Q: What does WC give for A-type Gd2O3?
A: The net magnetic moment μ is 2.80 μB per atom.

Task: estimate the DFT (PBEsol) result for FeCoC (P21212) ((2+2) SL).
Answer: net magnetic moment μ 0.53 μB per atom

Q: What does r2SCAN meta-GGA give for CrMoGe2O4 (R-3m) ((1+1) SL)?
A: The net magnetic moment μ is 0.37 μB per atom.

Q: What does HSE06 hybrid DFT give for Co8FeAg (P2/m) (1 + 1 superlattice)?
A: The net magnetic moment μ is 1.82 μB per atom.

Q: What does r2SCAN+SOC give for MnCuCo4Sn2 (P4/mmm) (1 + 1 superlattice)?
A: The net magnetic moment μ is 0.96 μB per atom.

Q: What does DFT (PBEsol) give for MoCoNi3 (Cm)?
A: The net magnetic moment μ is 0.17 μB per atom.

Q: What does HSE06 hybrid DFT give for MnFeNi4Ga2 (P4/mmm)?
A: The net magnetic moment μ is 1.14 μB per atom.

Q: What does vdW-DF-cx give for VSeS (P3m1) ((3+3) SL)?
A: The net magnetic moment μ is 0.20 μB per atom.

Q: What does rev-vdW-DF2 give for NbVTe4 (P-3m1) ((2+2) SL)?
A: The net magnetic moment μ is 0.13 μB per atom.

Q: What does r2SCAN meta-GGA give for L21 TaCo2Al?
A: The net magnetic moment μ is 0.50 μB per atom.
Experimentally, it has a saturation moment per atom of 0.375 μB.

Q: What does r2SCAN meta-GGA give for Gd2NiZn3 (Pmm2)?
A: The net magnetic moment μ is 2.48 μB per atom.

Task: estimate the DFT (PBEsol) result for VMoC2 (P3m1) ((4+4) SL) (remark: doubtful).
Answer: net magnetic moment μ 0.00 μB per atom